Calculations on Se substituting for Sb (next to 1 Al and 3 Ga) in GaAl2Sb2As (P3m1) (1 in 8) with DFT (PBE) (remark: doubtful) yield a net magnetic moment of the simulation cell (spin only) of 0.205 μB and a largest atomic spin magnetic moment of 0.015 μB.

Calculations on Hf3ZrO8 (P-42m) with DFT (PBEsol) yield an a-axis length of 5.048 angstrom and a unit cell dimension c of 5.153 angstrom.

With DFT (PBEsol), we obtain for a (111)-oriented Al<sub>3</sub>Ni surface (Pm-3m, #221) (thickness t = 8.9 Å) (remark: doubtful: it includes the strain energy of another functional's geometry) a specific surface energy of 0.8 J/m2.

Calculations on the (11-20) surface of Cd4As2S (P3m1) (4.4 Å film) with DFT (r2SCAN) yield an electron affinity of 3.3 eV.

With SCAN, we obtain for N<sub>Ge</sub> in GeSi<sub>7</sub> (R3m, #160) (1 in every 4 substituted) (remark: doubtful: it includes the strain energy of another functional's geometry) an energy of substitution of 1.5 eV.

With r2SCAN+D3(BJ), we obtain for a sheet of SnCuO2 (P4mm) (3 layers) a cleavage energy of 0.3 J/m2.

With DFT (PBEsol), we obtain for the (10-10) surface of SrMg2FeH8 (P-3m1) (11.7 Å film) (remark: doubtful) an ionization energy of 3.9 eV.

Calculations on a (010)-oriented In<sub>2</sub>AlPAs<sub>2</sub> surface (Imm2, #44) (thickness t = 18.7 Å) with DFT (PBEsol) yield an electron affinity of 4.1 eV.

Calculations on a 2D sheet of In<sub>2</sub>SeS (R3m, #160) (number of layers: 2) with PBE+D3(BJ) yield a cleavage energy of 0.3 J/m2.

With DFT (PBE), we obtain for β-Ge3N4 (P63/m) a calculated largest eigenvalue gap in the neighborhood of the Fermi level of 2.003 eV and a calculated energy of the lowest unoccupied state relative to the highest occupied state of 2.003 eV.

With DFT (LDA), we obtain for the (010) surface of SnSiO4 (Cmmm) (9.6 Å film) a specific surface energy of 1.6 J/m2.

With DFT (PBEsol), we obtain for InGa<sub>2</sub>P<sub>3</sub> (Cm, #8) (-3.6% in-plane biaxial strain, (11-20)-oriented (pseudocubic {110})) a calculated largest eigenvalue gap in the neighborhood of the Fermi level of 0.653 eV and a calculated energy of the lowest unoccupied state relative to the highest occupied state of 0.653 eV.

With DFT (PBE), we obtain for the (110) surface of zinc-blende SiGe (F-43m) (5.9 Å film, hydrogen-capped) an ionization energy of 4.8 eV.

Calculations on Ti<sub>3</sub>CN<sub>2</sub> (Cmmm, #65) with DFT (PBEsol) yield a V/N of 9 A^3/atom.

Calculations on neutral Va<sub>B</sub> (site 1 of 2) in ReRuB<sub>4</sub> (P-6m2, #187) (24-atom supercell, referenced to the pure elements) with DFT (LDA) (remark: doubtful: it includes the strain energy of another functional's geometry) yield a formation energy E<sub>f</sub> of 2.7 eV.

Calculations on a (010)-oriented surface of titanium digermanide (TiGe<sub>2</sub>) (Immm, #71) (thickness t = 7.0 Å) with DFT (PBEsol) yield a calculated electronic band gap of 0.0 eV. When bulk TiGe2 (Fddd) is measured, the band gap is 0 eV (metallic, no gap).

With DFT (PBEsol), we obtain for a (110)-oriented surface of indium bismuthide (InBi) (F-43m, #216) (thickness t = 11.8 Å) an ionization energy of 4.1 eV.

Calculations on Cd<sub>Zn</sub> in cubic perovskite potassium trifluorozincate (Pm-3m, #221) (1 in every 8 substituted) with vdW-DF-cx (remark: doubtful: it includes the strain energy of another functional's geometry) yield an energy of substitution of 1.1 eV.

Calculations on Pt<sub>2</sub>SSe<sub>2</sub>Te (Pm, #6) with PBE+D3(BJ) yield an a-axis length of 4.926 angstrom, a b of 3.792 angstrom and a unit cell dimension c of 6.561 angstrom.

Calculations on a 2D sheet of 3R-molybdenum diselenide (R3m, #160) (1 monolayer) with PBE+D3(BJ) yield an ionization energy of 5.3 eV.

Calculations on MoPI (P6<sub>3</sub>mc, #186) with r2SCAN+D3(BJ) yield a formation energy of -0.1 eV per atom.

With DFT (PBE), we obtain for perovskite NaSbO3 (Pnma) a V/N of 12 A^3/atom. Experiment gives NaSbO3 (Pnma) a volume of 11.21 Å³/atom (diffraction).

Calculations on Ga5AlSiAs5 (R3) (close pair) with PBE+D3(BJ) (remark: doubtful: it includes the strain energy of another functional's geometry) yield an energy change ΔE on forming the pair from isolated defects of -0.152 eV.

With DFT (PBEsol), we obtain for a (110)-oriented FeCoNi<sub>2</sub> surface (P4mm, #99) (thickness t = 5.2 Å) a magnetic moment of 1.5 μB/atom.

Calculations on a (001)-oriented Cu<sub>5</sub>Al surface (P2/m, #10) (thickness t = 12.6 Å) with DFT (PBE) yield a nearest-neighbor distance averaged over all atoms of 2.564 angstrom, a vertical distance between the film's topmost and bottommost nuclei of 10.53 angstrom and a shortest interatomic contact of 2.556 angstrom.

With DFT (r2SCAN), we obtain for Si<sub>Al</sub> (site 2 of 2) in Zn<sub>3</sub>Al<sub>2</sub>SnO<sub>8</sub> (Cm, #8) (1 in every 4 substituted) an a-axis length of 17.14 angstrom, a b of 3.211 angstrom, a unit cell dimension c of 5.500 angstrom, an average distance from the dopant site to its 5 nearest neighbors of 1.755 angstrom and a relative variation of the volume per atom of 0.498 %.

Calculations on a (110)-oriented chalcopyrite cadmium silicon arsenide surface (I-42d, #122) (thickness t = 8.5 Å) with DFT (PBEsol) (remark: doubtful: it includes the strain energy of another functional's geometry) yield a specific surface energy of 0.6 J/m2.

Calculations on a 2D sheet of Hf<sub>6</sub>Se<sub>10</sub>TeS with DFT (r2SCAN) yield an ionization energy of 5.8 eV.

Calculations on a (10-10)-oriented NiCoS<sub>2</sub> surface (P-3m1, #164) (thickness t = 5.8 Å) with MACE-MPA-0 (machine-learned potential) yield a specific surface energy of 0.4 J/m2.

Calculations on a (11-20)-oriented Cs<sub>2</sub>FI surface (R-3m, #166) (thickness t = 9.6 Å) with HSE06@PBE yield an ionization energy of 5.9 eV.

With HSE06@PBE, we obtain for antifluorite lithium telluride (Fm-3m, #225) a calculated electronic band gap of 3.2 eV.

Calculations on Pb<sub>Ag</sub> in CsAgO (I4/mmm, #139) (dopant: Pb, 8.33%) with DFT (PBEsol) yield a net magnetic moment of the simulation cell (spin only) of 0.999 μB and a largest atomic spin magnetic moment of 0.195 μB.